We ran r2SCAN on F substituting for O (site 4 of 6) in AlNbO4 (P2) (1 in 24) and found that its substitution energy is 0.80 eV.

We ran SG4 on SnZnTi6 (P4/mmm) and found that its volume is 16.5 Å³/atom.

When the neutral point defect Va_K in LiK2As (Cmcm) (periodic cell with 32 atoms) is calculated with PBEsol (remark: doubtful: the moment doesn't fit the electron count, so bands are partly filled on this k-mesh), the theoretical widest gap near the Fermi level is 0.716 eV and the theoretical gap between filled and empty levels is 0.000 eV.

When Ni8Ca (I4/mmm) is calculated with r2SCAN+rVV10, the density of states within about 0.4 eV of the Fermi level is 1.102 states/eV per atom, the spin polarisation near the Fermi level is -73.47 % and the largest spin moment on one atom is 0.701 μB.

We ran r2SCAN on the (001) surface plane of CrNb4N5 (I4/m) (8.6-Å-thick slab) and found that its work function is 2.98 eV.

We ran PET-OMat-S (machine-learned potential) on SnCuAgTe3 (P21/m) (remark: without LO-TO splitting) and found that its highest zone-center phonon frequency is 189 cm-1.

When Re substituting for Nb in wolframite-type ScNbO4 (P2/c) (25% Re) is calculated with HSE06, the lattice constant a is 4.790 Å, the lattice constant b is 5.652 Å, the lattice constant c is 5.117 Å, the mean distance from the doped site to its 6 nearest neighbours is 1.966 Å and the change in volume per atom is -0.167 %.

When SiSe2 (silicon diselenide) (I-42d) is calculated with r2SCAN, the density is 3.894 g/cm³, the mean distance to the nearest neighbour is 2.289 Å and the mean distance from Si to its 4 nearest neighbours is 2.289 Å. Measurements on SiSe2 (Ibam) find a density of 3.65 g/cm³.

When Sc substituting for Sn in 4H-SnS2 (P63mc) (1 in 8) is calculated with r2SCAN+D3(BJ), the theoretical widest gap near the Fermi level is 1.077 eV and the theoretical gap between filled and empty levels is 0.000 eV. In the lab, undoped SnS2 (4-layer polytype, P63mc) shows a band gap of 2.22 eV (optical absorption).

We ran r2SCAN+SOC on In substituting for Y in AlB2-type YB2 (P6/mmm) (1 in 8) and found that its density of states within about 0.4 eV of the Fermi level is 0.289 states/eV per atom.

When Sc4CoSb (C2/c) is calculated with PET-OMat-S+D3(BJ) (machine-learned potential), the formation energy is -0.52 eV/atom.

We ran r2SCAN+D3(BJ) on β-InSe (P63/mmc) and found that its theoretical smallest direct gap is 0.867 eV. Experiment gives InSe (P63/mmc) a band gap of 1.34 eV (as the energy of the lowest free exciton, at 17 K, by optical absorption, on a single crystal).

We ran r2SCAN+rVV10 on the point defect Fe_Mo (site 1 of 3) in ordered W0.25Mo0.75S0.25Se1.75 (Pm) (1/12 substitution) and found that its lattice constant a is 5.682 Å, its lattice constant b is 3.297 Å, its lattice constant c is 13.01 Å, its mean distance from the doped site to its 6 nearest neighbours is 2.418 Å and its change in volume per atom is -0.227 %.

When the (001) surface plane of KAuCl4 (potassium tetrachloroaurate) (P21/c) (18.1-Å-thick slab) is calculated with r2SCAN, the electron affinity is 5.06 eV.

We ran PBEsol on the (11-20) surface plane of CuAg3Co2 (P3m1) (6.7-Å-thick slab) and found that its net magnetic moment is 0.56 μB/atom.

We ran MACE-MPA-0 (machine-learned potential) on Cd4O2TeSe (I-4) and found that its shear modulus (Hill average) is 14.99 GPa, its Young's modulus (Hill average) is 41.36 GPa, its highest zone-centre vibration of the computed cell is 369.5 cm⁻¹, its energy of mixing from Cd2OSe and Cd2OTe in the I-42d structure is 13.51 meV/atom, its Poisson's ratio (Hill average) is 0.380 and its longitudinal speed of sound in a polycrystal is 3.559 km/s.

We ran PBEsol on the (110) surface of VMo4Ir5 (P4/mmm) (3.9 Å film) and found that its surface energy is 3.26 J/m2.

We ran r2SCAN on OsRuBa6N6O (R3) (remark: doubtful: the cells may be in different spin or electronic states, so their differences needn't come from the stated change) and found that its density of states within about 0.4 eV of the Fermi level is 0.307 states/eV per atom and its spin polarisation near the Fermi level is 79.66 %.

We ran PET-OMAD-S (machine-learned potential) on the point defect Ti_Au in fluorite-type In2Au (1/8 substitution) and found that its substitution energy is 1.69 eV.

We ran r2SCAN on Au2O3 (gold(III) oxide) (Fdd2) and found that its hole mass (harmonic mean over directions) is 2.116 m_e.

When the (110) surface of NbIr4Al5 (P4/mmm) (8.4 Å film) is calculated with r2SCAN, the mean distance to the nearest neighbour is 2.547 Å, the distance between the film's outermost nuclei is 6.648 Å and the shortest distance between two atoms is 2.489 Å.

When the (0001) surface plane of CuPt2 (R-3m) (13.2-Å-thick slab) is calculated with BEEF-vdW (remark: doubtful: it includes the strain energy of another functional's geometry), the surface energy is 0.95 J/m2.

When AuIn (P21/m) is calculated with HSE06, the density of states within about 0.4 eV of the Fermi level is 0.260 states/eV per atom.

When the point defect Cl_Se (site 2 of 10) in a sheet of ordered Hf0.6Zr0.2Ti0.2Se2 (1/20 substitution) is calculated with r2SCAN+D3(BJ)-ATM, the substitution energy is -0.76 eV.